PET-MAD-S 1.6+D3(BJ) (machine-learned potential) predicts that Rb2ZrCl2Br4 (space group C2/m, #12) (remark: without LO-TO splitting) has a top zone-centre optical mode of 313 1/cm.
LDA predicts that Ba2BeN2 (space group I4/mmm, #139) (remark: without LO-TO splitting) has a top zone-centre optical mode of 1216 1/cm.
EAM (force field) predicts that Ti2Al (space group P63/mmc, #194) (remark: without LO-TO splitting) has a top zone-centre optical mode of 281 1/cm.
PET-OMat-S (machine-learned potential) predicts that InCu (space group P63/mmc, #194) (remark: without LO-TO splitting) has a top zone-centre optical mode of 223 1/cm.
PET-MAD-S 1.6 (machine-learned potential) gives chalcopyrite cadmium silicon arsenide (ε_biax = +2% in the (100) plane, all other strains zero) (remark: without LO-TO splitting) a top zone-centre optical mode of 365 1/cm.
r²SCAN predicts that TaVPd10 (space group C2/m, #12) (same cell size and shape as HfTaPd10) (remark: without LO-TO splitting) has a top zone-centre optical mode of 219 1/cm.
r²SCAN gives CsK2F3 (space group P-3m1, #164) (remark: without LO-TO splitting) a top zone-centre optical mode of 276 1/cm.
AM05 predicts that LiTiRhSi (space group F-43m, #216) (remark: without LO-TO splitting) has a top zone-centre optical mode of 491 1/cm.
PBEsol predicts that ordered MgSi0.5Ge0.5Sb2 (space group I-4, #82) (remark: without LO-TO splitting) has a top zone-centre optical mode of 329 1/cm.
PBEsol+D3(BJ) predicts that Cs2SrF4 (space group I4/mmm) (-1% biaxial strain in the (001) plane) (remark: without LO-TO splitting) has a top zone-centre optical mode of 463 1/cm.
PBEsol predicts that ordered In0.5Ga0.5Sb0.75As0.25 (space group P3m1, #156) (ε_biax = +3% in the (0001) plane, all other strains zero) (remark: without LO-TO splitting) has a top zone-centre optical mode of 201 1/cm.
PBEsol gives BaZrP2 (space group R-3m, #166) (remark: without LO-TO splitting) a top zone-centre optical mode of 311 1/cm.
SOGGA11 gives RhPdAs (space group P4/nmm) (remark: without LO-TO splitting) a top zone-centre optical mode of 282 1/cm.
PET-OMAD-S (machine-learned potential) predicts that ScCdPt2In2 (space group P-4m2, #115) (remark: without LO-TO splitting) has a top zone-centre optical mode of 222 1/cm.
r²SCAN predicts that KSnH (space group P21/m, #11) (remark: without LO-TO splitting) has a top zone-centre optical mode of 1518 1/cm.
MACE-MPA-0 (machine-learned potential) gives BaGa2As2 (space group R-3m) (remark: without LO-TO splitting) a top zone-centre optical mode of 240 1/cm.
PBEsol gives IrNi2Ag (space group R-3m, #166) (remark: without LO-TO splitting) a top zone-centre optical mode of 259 1/cm.
r²SCAN predicts that PdPt5Ag2 (space group Immm, #71) (uniaxially strained by +0.8% along [001]) (remark: without LO-TO splitting) has a top zone-centre optical mode of 213 1/cm.
r²SCAN predicts that Cd2SnS2Te (space group P3m1, #156) (same cell size and shape as Pb2SnS2Te) (remark: without LO-TO splitting) has a top zone-centre optical mode of 252 1/cm.
PBEsol predicts that Ba4PtPd (space group C2/m, #12) (remark: without LO-TO splitting) has a top zone-centre optical mode of 107 1/cm.
In experiments on Sn (I41/amd), the highest zone-centre phonon is 125.1 cm⁻¹ (beta-Sn, body-centred tetragonal, 300 K, Raman scattering). GFN1-xTB (tight binding) predicts that β-tin (space group I41/amd, #141) (remark: without LO-TO splitting) has a top zone-centre optical mode of 207 1/cm.
Experimentally, unstrained NbS2 (3-layer polytype, R3m) has a highest zone-centre phonon of 450 cm⁻¹ (Raman spectroscopy). rVV10 predicts that 3R-niobium disulfide (space group R3m, #160) (under biaxial strain of -1% in the (0001) plane) (remark: without LO-TO splitting) has a top zone-centre optical mode of 372 1/cm.
PET-OMAD-S (machine-learned potential) predicts that ordered PbS0.6Se0.4 (space group C2/m, #12) (remark: without LO-TO splitting) has a top zone-centre optical mode of 192 1/cm.
MACE-MPA-0 (machine-learned potential) gives La2CaNi2 (space group Cmmm, #65) (remark: without LO-TO splitting) a top zone-centre optical mode of 117 1/cm.